DFT results

orthorhombic ordered W0.5Mo0.5N (Imm2), under uniaxial strain of +2% in the [100] direction
functional: GGA-PBE
V/N: 10 Å³ per atom

orthorhombic La2O5Ti, under uniaxial strain of -3% in the [100] direction
functional: GGA-PBE
V/N: 16 Å³ per atom
lab value: unstrained La2O5Ti (Pnma): volume 15.47 Å³/atom (diffraction)

trigonal ordered GaTe0.25Se0.5S0.25 (P3m1), P3m1 site ordering, fraction of unlike pairs = 12%
functional: PBE+D3(BJ)
V/N: 25 Å³ per atom

rhombohedral ordered CoGe0.25Si0.75 (R3)
functional: GGA-PBE
V/N: 11 Å³ per atom

monoclinic ordered ZnGe0.5Si0.5N2 (Pc), under uniaxial strain of -1% in the [001] direction
functional: GGA-PBEsol
V/N: 11 Å³ per atom

trigonal CuFe5Se6 (P-3m1), under uniaxial strain of -1% in the [11-20] direction
functional: GGA-PBEsol
V/N: 15 Å³ per atom

platinum
functional: GGA-PBE
V/N: 16 Å³ per atom
lab value: volume 15.08 Å³/atom (diffraction)

hexagonal Ge2Ni6P (P-62m), pressurized to 4 GPa
functional: LDA
V/N: 11 Å³ per atom

monoclinic In2N3Y (C2/c)
functional: PET-MAD-S 1.6 (machine-learned potential)
V/N: 13 Å³ per atom

hexagonal niobium disilicide, -1.2% (0001) biaxial strain
functional: MACE-MPA-0 (machine-learned potential)
V/N: 14 Å³ per atom
lab value: unstrained NbSi2 (P6222): volume 14.60 Å³/atom (diffraction)

indium nitride
functional: GFN1-xTB (tight binding)
V/N: 17 Å³ per atom
lab value: volume 15.39 Å³/atom (diffraction)

SnSiC2 (R3m)
functional: SevenNet-0 (machine-learned potential)
V/N: 14 Å³ per atom

tetragonal Ba2O6PbTi (P4mm)
functional: r²SCAN
V/N: 14 Å³ per atom

trigonal Ga2In3N6Y (P3m1)
functional: r²SCAN
V/N: 12 Å³ per atom

Ga5N2As3 (C2), -3% biaxial strain in the (100) plane
functional: PET-OMat-S (machine-learned potential)
V/N: 17 Å³ per atom

tetragonal K4Ni2O5Rb2 (P4_2/mnm)
functional: PBE+U
V/N: 21 Å³ per atom

monoclinic NbO8RuV2 (C2/m)
functional: PET-OMat-S (machine-learned potential)
V/N: 11 Å³ per atom

cubic carbon (Fd-3m)
functional: LDA
V/N: 6 Å³ per atom
lab value: volume 5.67 Å³/atom (293 K, diffraction)

tetragonal I2K4O (I4/mmm), -1% (100) biaxial strain
functional: PET-OMat-S+D3(BJ) (machine-learned potential)
V/N: 34 Å³ per atom

cubic germanium telluride
functional: GGA-PBEsol
V/N: 26 Å³ per atom
lab value: volume 27.27 Å³/atom (diffraction)

tetragonal Al2GaP3 (I-4m2), +1% (100) biaxial strain
functional: LDA
V/N: 20 Å³ per atom

In2SeS (R3m)
functional: PET-OMAD-S+D3(BJ) (machine-learned potential)
V/N: 26 Å³ per atom

Ru3Co (Cmmm)
functional: LDA
V/N: 13 Å³ per atom

Mo (Im-3m), at 5 GPa
functional: spline MEAM (force field)
V/N: 16 Å³ per atom
lab value: Mo (Im-3m) at ambient pressure: volume 15.59 Å³/atom (diffraction)

tetragonal O6PbSrTi2 (P4/mmm)
functional: r²SCAN
V/N: 12 Å³ per atom

Co2Ni2SiGe (P-6m2), at 6 GPa
functional: GGA-PBE
V/N: 11 Å³ per atom

LaYAl2O6 (I-42m), -0.5% uniaxial strain along [001]
functional: SevenNet-l3i5 (machine-learned potential)
V/N: 11 Å³ per atom

SrS2 (I4/mmm)
functional: r²SCAN
V/N: 27 Å³ per atom

tetragonal PZO (P4mm)
functional: MACE-MPA-0 (machine-learned potential)
V/N: 15 Å³ per atom
lab value: PbZrO3 (Pbam): volume 14.27 Å³/atom (100 K, diffraction)

kappa-aluminum oxide, +2% (001) biaxial strain
functional: rigid-ion Morse (force field)
V/N: 9 Å³ per atom
lab value: unstrained Al2O3 (Pna21): volume 9.03 Å³/atom (diffraction)

orthorhombic ordered Ba0.5Sr0.5TiO3 (Amm2)
functional: PET-OMat-S (machine-learned potential)
V/N: 13 Å³ per atom

cubic Hf2KLaO6 (Fm-3m)
functional: GGA-PBE
V/N: 14 Å³ per atom